Calculations on the (001) surface of MnTe2 [Pa-3] (12.6 Å film) with DFT (PBEsol) yield a DOS near EF (about ±0.2 eV) of 0.864 states/eV per atom, a DOS spin polarization near EF of -68.34 % and a highest spin magnetic moment among all atomic sites of 3.102 μB.
With DFT (PBE), we obtain for B2 RuAl [Pm-3m] a cell length a of 3.003 Å, a calculated density of 7.849 g/cm^3, a mean nearest-neighbour (NN) spacing of 2.601 Å and a shortest interatomic distance of 2.601 Å. Measurements on it find a = 2.992 Å (quoted from Fleischer et al.) and a density of 7.87 g/cm³ (CsCl type (B2), theoretical density).